Formula & Space group & Case & Theory & Remark & Result & lab value \\
\hline
cubic PtZn$_3$ & Pm$\bar{3}$m & - & optB88-vdW & - & N(E) within ~0.4 eV of E$_F$ 0.295 states/eV per atom & - \\
trigonal Ru$_5$Ni$_3$ & P3m1 & - & r²SCAN & - & bulk modulus B 282 GPa & - \\
tetragonal Mg$_{14}$AgIn & P4/mmm & neutral Mg-site vacancy (site 3 of 5), 32-atom supercell & optPBE-vdW & - & N(E) within ~0.4 eV of E$_F$ 0.436 states/eV per atom & - \\
Bi2O2Se & I4/mmm & - & SG4 & - & mean atomic volume 18.1 Å^3/atom & volume 18.49 Å³/atom (diffraction) \\
tetragonal CaIr$_2$Sn$_2$ (110) surface & P4/nmm & 4.4 Å thick film & GGA-PBEsol & - & work function 3.83 eV & - \\
tetragonal MgMnP (100) surface & P4/nmm & 5.6 Å thick film & r²SCAN & - & surface energy 1.16 J/m² & - \\
tetragonal Hf$_2$TiGa$_2$ & P4/mbm & - & GGA-PBEsol & without LO-TO splitting & maximum zone-center phonon frequency (no LO-TO splitting) 259 cm-1 & - \\
NbW2Cu2Al4 & C2/m & - & r²SCAN & - & N(E) within ~0.4 eV of E$_F$ 0.649 states/eV per atom & - \\
rhombohedral InTeS$_2$ & R$\bar{3}$m & - & r2SCAN+D3(BJ)-ATM & - & N(E) within ~0.2 eV of E$_F$ 0.332 states/eV per atom; average v$_F$ 5.537 10⁵ m/s & - \\
trigonal RuNiSi & P3m1 & - & optPBE-vdW & - & N(E) within ~0.4 eV of E$_F$ 0.605 states/eV per atom & - \\
Sr2AgGeSi2 & Fmmm & Al substituting for Si, 1 in 8 & vdW-DF3-opt1 & doubtful: it includes the strain energy of another functional's geometry & substitution energy E$_{sub}$ 0.39 eV & - \\
orthorhombic Ba$_2$SrPd & Immm & Cd substitutional on Pd, 11.1% Cd-doped & HSE & - & N(E) within ~0.4 eV of E$_F$ 0.734 states/eV per atom & - \\